Computed values

| compound | space group | case | theory | remark | result | experimental value |
|---|---|---|---|---|---|---|
| orthorhombic ordered In0.5Ga0.5S | Pmn21 | -2.4% uniaxial strain along [010] | r2SCAN | - | cell volume per atom 23 Å^3/atom | - |
| tetragonal Ti3Zn2Ga | P4/mmm | - | HSE06 | - | heat of formation -0.3 eV atom⁻¹ | - |
| bcc indium | - | - | OFR2 | - | calculated Eg 0.0 eV | In (I4/mmm): band gap = 0 eV (a metal, no gap) |
| argutite (germanium dioxide) | - | +1% uniaxial strain along [001] | r2SCAN | - | cell volume per atom 9 Å^3/atom | unstrained GeO2 (P42/mnm): volume = 9.22 Å³/atom (diffraction) |
| tetragonal BaAg2Br8 | I422 | +1% uniaxial strain along [110] | r2SCAN | doubtful: it relaxed to a cell whose proportions differ from the given one's by over 8% | strain energy Es 0.219 meV atom⁻¹; σ (uniaxial, tension positive) 0.206 GPa | - |
| Ba2Zn2Al | C2/m | - | r²SCAN+SOC | - | calculated Eg 0.0 eV | - |
| orthorhombic TaWB | Cmcm | - | HSE06 | - | D(E) averaged from about 0.2 eV below to about 0.2 eV above EF 0.231 states/eV per atom | - |
| PtS | P42/mmc | +2.25% shear strain between [001] and [100] | LDA | - | strain energy Es 0.822 meV atom⁻¹; τ 0.645 GPa | - |
| cubic PtIn2 | Fm-3m | +2.4% biaxial strain in the (111) plane | r2SCAN | without LO-TO splitting | highest Γ-point phonon frequency 138 1/cm | - |
| VCo2Ga | Fm-3m | - | LDA | - | D(E) averaged from about 0.4 eV below to about 0.4 eV above EF 0.957 states/eV per atom; spin polarization ratio near the Fermi energy 22.54 %; largest local magnetic moment (spin contribution) 0.838 μB | - |
| orthorhombic ordered CuIn0.5Ga0.5SeS | Fmm2 | - | PBEsol | - | cell volume per atom 21 Å^3/atom | - |
| hexagonal YZnGa | P63mc | - | PET-OMAD-S (machine-learned potential) | - | lowest zone-center optical phonon frequency (negative if imaginary) 104.0 1/cm | - |